First-principles data

Tl2ThI6 [C2/c, no. 15], tellurium on the iodine site; r2SCAN+rVV10, against HSE06's band edges; donor level below the CBM 1.80 eV; EA − EV of the dopant 1.10 eV; ionization energy of the deepest defect level, measured from the nearer band edge 1.10 eV
Zn7Ni8Mn(CN)32 [P-42m, no. 111]; r²SCAN; average volume per atom 17.9 Å3/atom
Ni3InSn4Sb [P3m1, no. 156]; r²SCAN; enthalpy of formation -0.04 eV atom⁻¹
LiSr2Mg2GaN4 [P21/m, no. 11]; HSE06; calculated band gap 2.99 eV
YAg4Sn3Te8 (11-23) surface [R-3m, no. 166]; r²SCAN; surface energy per unit area 0.32 J/m²
BeWO4 (11-20) surface [P63mc, no. 186]; r²SCAN; surface energy per unit area 0.37 J/m²
Bi2O(SeO3)2 [P-1], (001) surface; r2SCAN+rVV10; VBM depth below vacuum (semi-local functional) 6.46 eV; depth of the conduction band minimum below the vacuum level in semilocal DFT 3.20 eV
Mn9Pt2B8 [Pbam, no. 55]; r²SCAN; ρ 8.59 g/cm^3; formation energy ΔEcp relative to the most competing phases 132 meV per atom; cohesive energy per atom 5.11 eV atom⁻¹; DOS at the Fermi level 0.26 per eV per atom
CsSnCl3 [Pnma, no. 62]; HSE06; calculated direct gap Eg^dir 1.82 eV; calculated band gap including spin-orbit coupling 1.49 eV; ρ 3.42 g/cm^3; formation energy ΔEcp relative to the most competing phases 22 meV per atom [measured: CsSnCl3 (Pm-3m): optical gap = 2.83 eV (at room temperature, by diffuse reflectance, on a powder); CsSnCl3 (cubic perovskite, Pm-3m): band gap = 2.83 eV (powder, 300 K, UV-visible diffuse reflectance); CsSnCl3 (monoclinic, P21/c): density = 3.45 g/cm³ (single crystal, directly measured density)]
Zr3Te [I-4, no. 82]; r²SCAN; average volume per atom 23.0 Å3/atom
LiMg2NiO4 [C2/m, no. 12]; r2SCAN+U; bulk modulus B0 155 GPa
Sr3As2S6 [P21/c, no. 14]; HSE06; calculated band gap 2.73 eV